DFT (PBEsol) gives Ca3Hg2As4 (C2/m) a theoretical E_gap of 0.00 eV.
N12 gives Cs2LiAgCl4 (P4mm, #99) a theoretical E_gap of 2.89 eV.
HISS predicts that zirconium disulfide (R-3m, #166) has a theoretical E_gap of 2.15 eV. In experiments on ZrS2 (1T octahedral layered, P-3m1), the band gap is 1.68 eV.
HSE06 hybrid DFT gives the (100) Fe2Pd8Al surface (C2/m, #12) (6.6 Å thin film) a theoretical E_gap of 0.00 eV.
HISS gives the (001) ScPdP surface (Pnma, #62) (3.7 Å thin film) a theoretical E_gap of 0.41 eV.
HSE06 hybrid DFT gives the (010) Mg2YAu surface (Cmcm, #63) (15.2 Å thin film) a theoretical E_gap of 0.00 eV.
HSE06 hybrid DFT predicts that the (001) TiPt2Zn2 surface (C2/m, #12) (4.4 Å thin film) has a theoretical E_gap of 0.00 eV.
HSE06 hybrid DFT predicts that the (010) Cd3S2Te surface (Imm2, #44) (6.4 Å thin film) has a theoretical E_gap of 1.94 eV.
PBEsol+D3(BJ) predicts that a nanosheet of In2Ga2Se3Te (Pm, #6) (3L) has a theoretical E_gap of 0.64 eV.
HSE06 hybrid DFT predicts that the (100) CaCoNiGe2 surface (I-4m2, #119) (5.9 Å thin film) has a theoretical E_gap of 0.00 eV.
HSE06 hybrid DFT predicts that the (311) surface of Cr (Im-3m) (5.5 Å film) has a theoretical E_gap of 0.00 eV. In the lab, bulk Cr (bcc, Im-3m) shows a band gap of 0 eV (a metal, no gap).
DFT-LDA predicts that the (100) MgAgCu2 surface (I-4m2, #119) (5.8 Å thin film) has a theoretical E_gap of 0.00 eV.
HSE06 hybrid DFT gives the (10-10) Y3PtZn3Si2 surface (P-62m, #189) (5.9 Å thin film) a theoretical E_gap of 0.00 eV.
HSE06 hybrid DFT predicts that the (100) AgZn4 surface (C2/m, #12) (11.8 Å thin film) has a theoretical E_gap of 0.00 eV.
DFT-LDA predicts that Ta4NbGe (Amm2) has a theoretical E_gap of 0.00 eV.
HSE06 hybrid DFT predicts that TaCrB4 (P6/mmm, #191) has a theoretical E_gap of 0.00 eV.